DFT results

With GGA-PBEsol, we obtain for Nb5Mn4Pd (C2/m) a maximum atomic magnetic moment μ_max of 1.70 μB, a μ0M of 0.00 T, a Fermi-level spin polarization magnitude of 0.00 % and a FM stabilisation energy against the most favourable competing order of -14 meV per magnetic atom.
With r²SCAN, we obtain for Al3NbO6 (R-3) (remark: the magnetic order is undecided) a maximum atomic magnetic moment μ_max of 0.47 μB and a μ0M of 0.00 T.
Calculations on monoclinic KNi2O4 (P21/m) with r2SCAN+U (remark: the magnetic order is undecided) yield a maximum atomic magnetic moment μ_max of 0.94 μB, a μ0M of 0.13 T and a FM stabilisation energy against the most favourable competing order of 0.0 meV per magnetic atom.
Calculations on CaCoN (P42/mmc) with GGA-PBEsol yield a maximum atomic magnetic moment μ_max of 0.82 μB, a μ0M of 0.00 T, a Fermi-level spin polarization magnitude of 0.00 % and a FM stabilisation energy against the most favourable competing order of -37 meV per magnetic atom.
Calculations on tetragonal MnInAl2 (I4/mcm) with r²SCAN yield a maximum atomic magnetic moment μ_max of 3.61 μB, a μ0M of 0.00 T, a Fermi-level spin polarization magnitude of 0.00 % and a FM stabilisation energy against the most favourable competing order of -148 meV per magnetic atom.
With r²SCAN, we obtain for RbNaCoMnSe3 (C2/m) a maximum atomic magnetic moment μ_max of 4.09 μB, a μ0M of 0.00 T and a FM stabilisation energy against the most favourable competing order of -186 meV per magnetic atom.
Calculations on monoclinic Zr2RuO6 (P21/c) with r²SCAN yield a maximum atomic magnetic moment μ_max of 1.05 μB and a FM stabilisation energy against the most favourable competing order of -10 meV per magnetic atom.
With r2SCAN+U, we obtain for orthorhombic Ru2WO6 (Pmn21) a maximum atomic magnetic moment μ_max of 0.63 μB, a μ0M of 0.00 T and a FM stabilisation energy against the most favourable competing order of -32 meV per magnetic atom.
With r2SCAN+U, we obtain for tetragonal Na3Fe5O12 (I41/acd) a maximum atomic magnetic moment μ_max of 3.60 μB, a μ0M of 0.15 T, a Fermi-level spin polarization magnitude of 100 % and a FM stabilisation energy against the most favourable competing order of -102 meV per magnetic atom.
Calculations on tetragonal Ti7Tc3O20 (I41md) with r2SCAN+U (remark: the magnetic order is undecided) yield a maximum atomic magnetic moment μ_max of 1.62 μB and a μ0M of 0.00 T.
With r2SCAN+rVV10, we obtain for FeBSe3 (C2/m) a maximum atomic magnetic moment μ_max of 2.87 μB, a μ0M of 0.00 T, a Fermi-level spin polarization magnitude of 0.00 % and a FM stabilisation energy against the most favourable competing order of -18 meV per magnetic atom.
Calculations on triclinic CaCeEuYBi2Au2O12 (P1) with r²SCAN (remark: the magnetic order is undecided) yield a maximum atomic magnetic moment μ_max of 5.99 μB, a μ0M of 0.24 T and a FM stabilisation energy against the most favourable competing order of 0.0 meV per magnetic atom.
Calculations on cubic Co21Sn2B6 (Fm-3m) with r²SCAN yield a maximum atomic magnetic moment μ_max of 2.13 μB, a μ0M of 1.08 T, a Fermi-level spin polarization magnitude of 51 % and a FM stabilisation energy against the most favourable competing order of 25 meV per magnetic atom. Measurements on it find a saturation moment per atom of 0.514 μB (tau (Cr23C6 type), per Co atom, extrapolated to 0 K and infinite field).
Calculations on monoclinic SrCeMnCrO6 (P21) with r2SCAN+U yield a maximum atomic magnetic moment μ_max of 3.25 μB, a μ0M of 0.00 T and a FM stabilisation energy against the most favourable competing order of -5 meV per magnetic atom.
With r2SCAN+U, we obtain for monoclinic Cs3FeI2Br3F (Pc) a maximum atomic magnetic moment μ_max of 3.72 μB, a μ0M of 0.00 T and a FM stabilisation energy against the most favourable competing order of -4 meV per magnetic atom.
With r2SCAN+rVV10, we obtain for tetragonal MgZnNiPtS4 (P42mc) a maximum atomic magnetic moment μ_max of 1.21 μB, a μ0M of 0.00 T and a FM stabilisation energy against the most favourable competing order of -84 meV per magnetic atom.
With r²SCAN, we obtain for Mg2MnRuN4 (P1) a maximum atomic magnetic moment μ_max of 2.61 μB, a μ0M of 0.00 T and a FM stabilisation energy against the most favourable competing order of -12 meV per magnetic atom.
Calculations on rhombohedral MnFe2IrO6 (R3) with r2SCAN+U yield a maximum atomic magnetic moment μ_max of 3.89 μB, a μ0M of 0.44 T and a FM stabilisation energy against the most favourable competing order of -126 meV per magnetic atom.
With r2SCAN+rVV10, we obtain for CoNi2P (I-4) a maximum atomic magnetic moment μ_max of 1.72 μB, a μ0M of 0.00 T, a Fermi-level spin polarization magnitude of 0.00 % and a FM stabilisation energy against the most favourable competing order of -12 meV per magnetic atom.
Calculations on monoclinic BiRuF7 (P21) with r2SCAN+rVV10 (remark: the magnetic order is undecided) yield a maximum atomic magnetic moment μ_max of 1.14 μB, a μ0M of 0.00 T and a FM stabilisation energy against the most favourable competing order of -1 meV per magnetic atom.
Calculations on hexagonal Ca3MnN3 (P63/m) with r²SCAN yield a maximum atomic magnetic moment μ_max of 1.56 μB, a μ0M of 0.00 T and a FM stabilisation energy against the most favourable competing order of -14 meV per magnetic atom.
With r2SCAN+rVV10, we obtain for triclinic BiGeRuO7 (P1) (remark: the magnetic order is undecided) a maximum atomic magnetic moment μ_max of 1.51 μB, a μ0M of 0.04 T, a Fermi-level spin polarization magnitude of 90 % and a FM stabilisation energy against the most favourable competing order of -46 meV per magnetic atom.
With r2SCAN+U, we obtain for FeF3 (P42/mnm) a maximum atomic magnetic moment μ_max of 4.07 μB, a μ0M of 0.00 T and a FM stabilisation energy against the most favourable competing order of -92 meV per magnetic atom. Measurements on FeF3 (Fd-3m) find an ordered moment of 3.32 μB (for Fe, by neutron scattering). Measurements on FeF3 (R-3c) find a saturation magnetisation of 0.004 T (300 K).
Calculations on orthorhombic NiTa2NbN4 (Pnnm) with r²SCAN (remark: the magnetic order is undecided) yield a maximum atomic magnetic moment μ_max of 1.33 μB, a μ0M of 0.00 T, a Fermi-level spin polarization magnitude of 0.00 % and a FM stabilisation energy against the most favourable competing order of 0.0 meV per magnetic atom.